Simulation summary

DFT-PBE predicts that δ-HfN has a DOS within ~0.2 eV of E_F of 0.309 states/eV per atom, an average electron speed at the Fermi level of 10.67 10⁵ m/s, a Hill-averaged shear modulus G_H of 162.0 GPa, a Hill-averaged Young's modulus of 404.9 GPa, a C11 of 587.7 GPa and a C12 of 111.0 GPa. When HfN (Fm-3m) is measured, the shear modulus is 174 GPa (rock salt), the Young's modulus is 464 GPa (NaCl type), the C11 is 679 GPa (295 K, neutron scattering) and the C12 is 119 GPa (295 K, neutron scattering).
DFT-PBE gives Cu3Zn2 (space group R-3m) (ε_biax = +4.5% in the (0001) plane) (remark: doubtful) a DOS within ~0.2 eV of E_F of 0.336 states/eV per atom.
DFT-PBEsol predicts that A15 Mo3Ga (space group Pm-3n) (at a pressure of 3 GPa) has a DOS within ~0.2 eV of E_F of 0.439 states/eV per atom.
SCAN predicts that LaVO3 (space group Pm-3m) has a DOS within ~0.2 eV of E_F of 0.555 states/eV per atom.